{"compound": "hexagonal diamond tin (0001) surface", "system": "15.4 Å film, hydrogen-capped", "method": "RPBE", "E_vac − EF [eV]": 4.38}
{"compound": "TiCrI6", "space_group": "R3, No. 146", "system": "two-dimensional crystal, 3 layers", "method": "PBE+D3(BJ)", "E_vac − EF [eV]": 4.75}
{"compound": "AuCuSn2 (11-20) surface", "space_group": "P-3m1, No. 164", "system": "4.3 Å film", "method": "DFT (PBE)", "E_vac − EF [eV]": 4.39}
{"compound": "NiAs-type molybdenum mononitride (10-10) surface", "space_group": "P63/mmc, No. 194", "system": "10.0 Å film", "observed": "MoN (phase not stated): work function 5.33 eV (capacitor top electrode material)", "method": "DFT (PBE)", "E_vac − EF [eV]": 3.68}
{"compound": "TiTaSiGe (100) surface", "space_group": "Pmn21, No. 31", "system": "3.5 Å film", "method": "revPBE", "E_vac − EF [eV]": 3.92}
{"compound": "HfNbSe4", "system": "two-dimensional crystal", "method": "DFT (PBE)", "E_vac − EF [eV]": 5.00}
{"compound": "hexagonal graphite (carbon)", "system": "two-dimensional crystal, 4 layers", "observed": "C (graphene, P63/mmc): work function 4.31 eV (monolayer, film, 300 K, scanning Kelvin probe microscopy with gold-calibrated tip)", "method": "rev-vdW-DF2", "remark": "doubtful", "E_vac − EF [eV]": 4.49}
{"compound": "PtNiGe2 (010) surface", "space_group": "P21/m, No. 11", "system": "3.6 Å film", "method": "DFT (PBE)", "E_vac − EF [eV]": 4.85}